Calculated properties

r2SCAN+U gives Mn₄Li₅O₁₀ in P1, No. 1 a maximum local magnetic moment of 3.20 Bohr magnetons and an energy by which FM order is favored over the best competing order of -3 meV per magnetic atom.
r²SCAN gives Fe5Al8 in I-43m a maximum local magnetic moment of 2.39 Bohr magnetons, a μ0M of 0.00 T, an abs((N_↑ − N_↓)/(N_↑ + N_↓)) at EF of 0.0 % and an energy by which FM order is favored over the best competing order of -31 meV per magnetic atom.
r2SCAN+rVV10 predicts that CsMnWBr6 in F-43m has a maximum local magnetic moment of 4.46 Bohr magnetons and a μ0M of 0.00 T.
r2SCAN+U gives MnSrO₂ in P2₁/m, No. 11 a maximum local magnetic moment of 4.06 Bohr magnetons, a μ0M of 0.00 T and an energy by which FM order is favored over the best competing order of -64.9 meV per magnetic atom.
r2SCAN+U predicts that Cr₅O₁₂ in Pbcn, No. 60 has a maximum local magnetic moment of 2.33 Bohr magnetons, a μ0M of 0.00 T and an energy by which FM order is favored over the best competing order of -12 meV per magnetic atom.
PBE gives SnUP₂ in P4/nmm, No. 129 a maximum local magnetic moment of 1.91 Bohr magnetons, a μ0M of 0.30 T, an abs((N_↑ − N_↓)/(N_↑ + N_↓)) at EF of 71 % and an energy by which FM order is favored over the best competing order of 47 meV per magnetic atom.
r²SCAN gives Bi₂Eu in I4₁/amd, No. 141 a maximum local magnetic moment of 6.88 Bohr magnetons, a μ0M of 0.00 T, an abs((N_↑ − N_↓)/(N_↑ + N_↓)) at EF of 0.0 % and an energy by which FM order is favored over the best competing order of -13 meV per magnetic atom.
r²SCAN gives UNpF9 in P422 a maximum local magnetic moment of 2.66 Bohr magnetons, a μ0M of 0.35 T and an energy by which FM order is favored over the best competing order of 1 meV per magnetic atom.
r²SCAN predicts that NiV3S6 in C2/c has a maximum local magnetic moment of 1.47 Bohr magnetons, a μ0M of 0.21 T and an abs((N_↑ − N_↓)/(N_↑ + N_↓)) at EF of 100 %.
r²SCAN predicts that Ti₂CrNaO₆ in C2/m, No. 12 has a maximum local magnetic moment of 2.37 Bohr magnetons, a μ0M of 0.28 T and an energy by which FM order is favored over the best competing order of 0.0 meV per magnetic atom.
PBEsol gives dicalcium ferrite (Ca₂Fe₂O₅) in Ima2, No. 46 a maximum local magnetic moment of 3.35 Bohr magnetons, a μ0M of 0.00 T and an energy by which FM order is favored over the best competing order of -192 meV per magnetic atom. Experiment gives Ca2Fe2O5 (Pnma) an ordered moment of 4.5 μB (for Fe, 4.2 K).
r²SCAN predicts that BeCuCs₂F₆ in P1̄, No. 2 (remark: the magnetic order is undecided) has a maximum local magnetic moment of 0.77 Bohr magnetons, a μ0M of 0.07 T and an energy by which FM order is favored over the best competing order of 0.0 meV per magnetic atom.
PBE gives W₂CuLi₂O₈ in P1̄, No. 2 a maximum local magnetic moment of 0.60 Bohr magnetons, a μ0M of 0.00 T and an energy by which FM order is favored over the best competing order of -4 meV per magnetic atom. In experiments on it, the ordered moment is 0.65 μB (for Cu, at 1.5 K, by neutron diffraction, on a polycrystal).
r2SCAN+U predicts that bismuth cobaltite (BiCoO₃) in P2₁/c, No. 14 has a maximum local magnetic moment of 2.56 Bohr magnetons, a μ0M of 0.27 T, an abs((N_↑ − N_↓)/(N_↑ + N_↓)) at EF of 15 % and an energy by which FM order is favored over the best competing order of 9 meV per magnetic atom. In experiments on BiCoO3 (tetragonal perovskite, P4mm), the ordered moment is 3.24 μB (for Co, 5 K, neutron powder diffraction).
PBE predicts that L10 PtCr in P4/mmm, No. 123 has a maximum local magnetic moment of 2.56 Bohr magnetons, a μ0M of 0.00 T, an abs((N_↑ − N_↓)/(N_↑ + N_↓)) at EF of 0.0 % and an energy by which FM order is favored over the best competing order of -398 meV per magnetic atom. In experiments on PtCr (CuAuI type, P4/mmm), the ordered moment is 2.24 μB (for Cr, 300 K, atomically ordered).
r2SCAN+U gives CoCsCl₄ in P2₁/c, No. 14 a maximum local magnetic moment of 2.12 Bohr magnetons, a μ0M of 0.14 T and an energy by which FM order is favored over the best competing order of 1 meV per magnetic atom.
r²SCAN gives Gd₅O₁₀Se₂Br₃ in C2/m, No. 12 (remark: the magnetic order is undecided) a maximum local magnetic moment of 6.87 Bohr magnetons, a μ0M of 0.00 T and an energy by which FM order is favored over the best competing order of -3 meV per magnetic atom.
r²SCAN predicts that MgYGe in P6̄2m, No. 189 has a maximum local magnetic moment of 0.28 Bohr magnetons, a μ0M of 0.16 T and an abs((N_↑ − N_↓)/(N_↑ + N_↓)) at EF of 13 %.
PBE predicts that Fe₂CsO₃Cl in P6₃22, No. 182 has a maximum local magnetic moment of 3.05 Bohr magnetons, a μ0M of 0.00 T and an energy by which FM order is favored over the best competing order of -646 meV per magnetic atom.
r²SCAN predicts that Be₄Ni₂Co₃P in P4mm, No. 99 (remark: the magnetic order is undecided) has a maximum local magnetic moment of 0.15 Bohr magnetons, a μ0M of 0.02 T, an abs((N_↑ − N_↓)/(N_↑ + N_↓)) at EF of 1 % and an energy by which FM order is favored over the best competing order of 0.0 meV per magnetic atom.
r²SCAN gives Cu₅Tl₂O₈ in Immm, No. 71 a maximum local magnetic moment of 0.55 Bohr magnetons and a μ0M of 0.00 T.
PBE predicts that MoCrO₄ in C2/m, No. 12 has a maximum local magnetic moment of 2.12 Bohr magnetons, a μ0M of 0.00 T and an energy by which FM order is favored over the best competing order of -73 meV per magnetic atom.
PBE predicts that CoPt5Ge in P4/mmm has a maximum local magnetic moment of 2.22 Bohr magnetons, a μ0M of 0.00 T, an abs((N_↑ − N_↓)/(N_↑ + N_↓)) at EF of 0.0 % and an energy by which FM order is favored over the best competing order of -51 meV per magnetic atom.
r2SCAN+U gives RbFeS₄O₆ in C2/m, No. 12 a maximum local magnetic moment of 3.93 Bohr magnetons, a μ0M of 0.00 T and an energy by which FM order is favored over the best competing order of -12 meV per magnetic atom.